Q: What does DFT-r2SCAN give for MgPd (P4/mmm, no. 123)?
A: The density is 6.93 g/cm³, the energy above competing phases is -79 meV/atom, the cohesive energy is 3.62 eV/atom and the states at Fermi level is 0.33 per eV per atom.

Q: What does DFT-HSE06 give for CsLuI4 (I-4, no. 82)?
A: The calculated band gap is 4.57 eV.

Q: What does DFT-r2SCAN give for BaCoS2 (Pmmn)?
A: The volume is 22.9 Å³ per atom.
In experiments on BaCoS2 (Cmme), the volume is 23.35 Å³/atom (diffraction).

Task: estimate the r2SCAN+rVV10 result for CsNi8Bi8 (P422).
Answer: density 9.32 g/cm³, energy above competing phases 41 meV/atom, cohesive energy 3.58 eV/atom and states at Fermi level 0.61 per eV per atom

Q: What does DFT-r2SCAN give for Na7LiGe2O8 (P1, no. 1)?
A: The magnetic moment is 0.00 μB per atom.

Q: What does DFT-PBE give for LiMn2Ge (Cmcm, no. 63)?
A: The volume is 13.2 Å³ per atom.

Task: estimate the DFT-r2SCAN result for Cu3(AsO4)2 (P-1).
Answer: density 5.04 g/cm³, energy above competing phases -20 meV/atom and cohesive energy 4.17 eV/atom
Experimentally, Cu3(AsO4)2 (monoclinic, P21/c) has a density of 5.16 g/cm³.

Q: What does DD-r2SCANH with spin-orbit coupling give for Ba3Hf2GeO9 (P-3m1, no. 164)?
A: The calculated band gap is 6.55 eV.

Task: estimate the DFT-r2SCAN result for RaMgAcTaO6 (P21/m).
Answer: magnetic moment 0.00 μB per atom

Q: What does DFT-PBE give for PbI2 (P3m1)?
A: The formation energy is -0.67 eV per atom.
In experiments on PbI2 (CdI2 type, P-3m1), the formation enthalpy is -41.85 kcal/mol (298 K).

Q: What does DFT-r2SCAN give for GdCoAl3 (Pm-3m)?
A: The magnetic moment is 1.59 μB per atom.

Q: What does DFT-r2SCAN give for ordered CaTe0.5Se0.5 (R-3m, no. 166)?
A: The calculated band gap is 1.96 eV.